Computed values

Calculations on TaNbWMo (P4/nmm) with r2SCAN yield a ρ of 13.71 g/cm^3 and a mean nearest-neighbour (NN) spacing of 2.790 Å. In the lab, TaNbWMo (bcc, Im-3m) shows a density of 13.7 g/cm³.
With PET-OMat-S (machine-learned potential), we obtain for RhSnTe (P2_1/c) (under 1 GPa) a cell volume per atom of 22.8 Å³/atom.
With HSE06, we obtain for Zn4O3S (I-42m) an E_form of -1.33 eV per atom.
With MS-PBEl, we obtain for FeNi6Zn (P4/mmm) a calculated energy band gap of 0.00 eV.
Calculations on TaNb2S3Se3 (P3m1) with r²SCAN-L (remark: doubtful: it includes the strain energy of another functional's geometry) yield an E_form of -1.02 eV per atom.
Calculations on BaAs2O6 (C2/c) (uniaxially strained by +1.5% along [001]) with DD-r²SCANH yield a calculated lowest direct band-gap energy E_dir of 6.481 eV.
With TM, we obtain for LaPtPO (P4/nmm) (in the LaPtAsO lattice) an average DOS within approximately ±0.2 eV of the Fermi level of 0.323 states/eV per atom.
With MS-PBEl, we obtain for Co2PdGeSi2 (P4/mmm) (under 12 GPa) an average DOS within approximately ±0.2 eV of the Fermi level of 0.360 states/eV per atom, a spin polarization P close to the Fermi level of -11.19 % and a largest atomic spin magnetic moment of 0.695 Bohr magnetons.
With rev-vdW-DF2, we obtain for ZrSnSe4 (P2/m) an average DOS within approximately ±0.2 eV of the Fermi level of 0.291 states/eV per atom.
Calculations on C6H21AlN3P (Cc) with PET-OMAD-S+D3(BJ) (machine-learned potential) yield an E_form of -0.14 eV per atom.
Calculations on Ru3Co2Al5 (P2/m) with PBEsol yield an average DOS within approximately ±0.2 eV of the Fermi level of 0.678 states/eV per atom.
With HSE06, we obtain for lanthanum orthotantalate (Pbca) (-1.2% (001) biaxial strain) a cell volume per atom of 13.7 Å³/atom. In the lab, unstrained LaTaO4 (Pbca) shows a volume of 13.66 Å³/atom (diffraction).